First-principles data

DFT (PBEsol) gives strontium selenite(100) [P21/m] (d_slab = 16.9 Å) an electron affinity of 1.48 eV.
MS-PBEl predicts that neutral antisite phosphorus on the germanium sublattice in Zr2Cu2GeSiP2 [P-4m2] (32-atom supercell, referenced to the pure elements) (remark: doubtful: it includes the strain energy of another functional's geometry) has a formation energy of -0.32 eV.
When bulk LaAlO3 (rhombohedral perovskite, R-3c) is measured, the band gap is 5.5 eV (single crystal, 300 K, VUV optical absorption). DFT (r2SCAN) predicts that lanthanum aluminium oxide(010) [C2/c] (d_slab = 9.8 Å) has a computed band gap of 3.44 eV.
DFT (r2SCAN) predicts that Rb4IrO4 (rubidium iridium oxide) [C2/m] has a computed widest gap near the Fermi level of 0.955 eV and a computed gap between filled and empty levels of 0.955 eV.
r2SCAN+D3(BJ) gives Pb2CGe [R3m] (remark: doubtful: it includes the strain energy of another functional's geometry) a formation energy of 0.98 eV per atom.
DFT (r2SCAN) gives NaBTiO4(100) [I-4] (d_slab = 12.3 Å) a mean distance to the nearest neighbour of 1.633 Å, a distance between the film's outermost nuclei of 11.39 Å and a shortest distance between two atoms of 1.324 Å.
As measured, undoped ZrO2 (tetragonal, P42/nmc) has a band gap of 5.8 eV. hybrid DFT (HSE06) gives Mn substituting for Zr in ZrO2 [P42/nmc] (1 in 8) a computed widest gap near the Fermi level of 3.471 eV, a computed gap between filled and empty levels of 3.471 eV, a net spin moment of the cell of 3 μB and a largest spin moment on one atom of 2.813 μB.
PBEsol+D3(BJ) gives CdHgMgO3 (cadmium mercury magnesium oxide) [Cc] a formation energy of -1.41 eV per atom.
TASK predicts that a (001) slab of La-Zr compound LaZr8 [I4/mmm] (d_slab = 9.0 Å) has a computed band gap of 0.00 eV.
DFT (LDA) predicts that lanthanum lutetium oxide [Pnma] (remark: doubtful: it includes the strain energy of another functional's geometry) has a formation energy of -3.81 eV per atom.
hybrid DFT (HSE06) predicts that a (11-20) slab of Sr-Rh-Ag compound Sr6Rh2Ag [P-31m] (d_slab = 11.0 Å) has a work function of 2.40 eV.
DFT (r2SCAN) gives SrCo4RhP2 (strontium cobalt rhodium phosphide) [Immm] a transverse speed of sound in a polycrystal of 3.365 km/s and an elastic Debye temperature of 464.6 K.